Simulation summary

## Hg3S2Se (Cm)
PBE+D3 results
volume: 27.1 Å³ per atom

## LiCa2Mg2B3N6 (Fmmm)
PBEsol results
volume: 11.2 Å³ per atom

## Al2NP (P3m1)
BLYP results
volume: 16.1 Å³ per atom

## Mo2WNbS8 (Pmm2)
PBE+D3(BJ) results
volume: 17.5 Å³ per atom

## Sb3AsTa4O16 (P2)
MACE-MPA-0 (machine-learned potential) results
volume: 14.1 Å³ per atom

## Al2GaPAs2 (Imm2)
PBE results
volume: 22.6 Å³ per atom

## CaBGeP (P4/nmm)
LDA results
volume: 17.3 Å³ per atom

## 4H-Ge (P6_3/mmc)
PBE results
volume: 24.1 Å³ per atom
experimental value: Ge (Fd-3m): volume 22.63 Å³/atom (298 K, diffraction)

## rorisite (CaFCl)
WC results
volume: 16.8 Å³ per atom
experimental value: volume 17.23 Å³/atom (diffraction)

## Pb2SnLa (P4/mmm)
PBE results
volume: 29.9 Å³ per atom

## SiSSe (P3m1)
r2SCAN+rVV10 results
volume: 19.9 Å³ per atom

## LaCo2B2 (I4/mmm)
PBEsol results
volume: 12.9 Å³ per atom